Simulation summary

triclinic Sn2CdPb3Se6 in No. 1; HSE06; calculated width of the largest electronic gap close to EF: 0.766 eV; calculated E_gap (HOMO-LUMO): 0.766 eV
β-TaBiO4, Ru_{Ta} (site 1 of 2), 1 in 4; HSE06; calculated width of the largest electronic gap close to EF: 1.982 eV; calculated E_gap (HOMO-LUMO): 1.982 eV; net μ_spin per cell: 3 Bohr magnetons; vs measured: undoped TaBiO4 (P-1): band gap 3.06 eV (powder, UV-vis diffuse reflectance)
monoclinic Pt3SnSe8 in No. 12, Pt_{i}[0], 24-atom cell; r2SCANh; calculated width of the largest electronic gap close to EF: 0.592 eV; calculated E_gap (HOMO-LUMO): 0.592 eV
triclinic Sn3In4O12 in No. 1; HSE06; calculated width of the largest electronic gap close to EF: 2.819 eV; calculated E_gap (HOMO-LUMO): 2.819 eV; vs measured: Sn3In4O12 (alloy, R-3): optical gap 3.8 eV (film, UV absorption edge)